Simulation summary

compound  space group  case  expt.  functional  remark  result
AlGa2N3  P6_3mc, #186  -  AlGa2N3 (alloy, P63mc): band gap = 4.09 eV (film, photoluminescence peak)  HSEsol  -  calculated band gap 3.81 eV
GeSi2N4  Imma, #74  -  -  r2SCAN meta-GGA  -  a 5.577 Å; lattice parameter b 5.596 Å; unit-cell parameter c 7.900 Å; crystallographic density Dx 4.980 g/cc; average nearest-neighbour interatomic distance 1.823 Å
ZrHfN2  Fdd2, #43  -  -  GGA-PBE  -  calculated band gap 0.00 eV
Ge4SSe2Te  Pm, #6  -2.25% uniaxial deformation along [010], cell otherwise fixed  -  DFT-LDA  doubtful: the gap is so narrow that the bands may be inverted  electron effective mass 0.26 m₀